| formula | symmetry | case | expt. | functional | remark | calculated band gap [eV] |
|---|---|---|---|---|---|---|
| Ga4Al3Sb4As3 | Imm2 | - | - | DFT-HSE06 | - | 1.14 |
| Cu2HgHfS3Se | Cm | - | - | vdW-DF2 | - | 0.15 |
| Rb2KAg3Sb2 | R-3m | -1% biaxial strain in the (10-10) plane | - | evGW@r2SCAN | - | 2.04 |
| CaReF6 | R-3 | -2.4% uniaxial strain along [0001] | - | B1WC | doubtful: the cell may not be fully relaxed | 3.53 |
| tantalum pentoxide | Pmmn | - | Ta2O5 (phase not stated): band gap 4.0 eV (approximate) | EV93 | - | 2.49 |
| alpha-mercury sulfide | - | - | band gap 2.0 eV | B3LYP | - | 2.68 |
| VCo4Ga3 | Cmmm | Cmmm order with 33% unlike pairs | - | DFT-r2SCAN | - | 0.00 |
| Ir3Au | P4/mmm | - | - | OFR2 | - | 0.00 |
| C10H10Br2N2Pd | C2/m | - | - | revM06 | - | 5.36 |
| ordered In0.5Al0.5P0.5Sb0.5 | P2_1/m | +1% biaxial strain in the (001) plane | - | SG4 | - | 0.00 |
| Pd6Au5In | P2/m | on the lattice of Pd6Au5Ag | - | DFT-HSE06 | - | 0.00 |
| Pb2ScBiO6 | Fm-3m | - | - | vdW-DF-cx | - | 2.00 |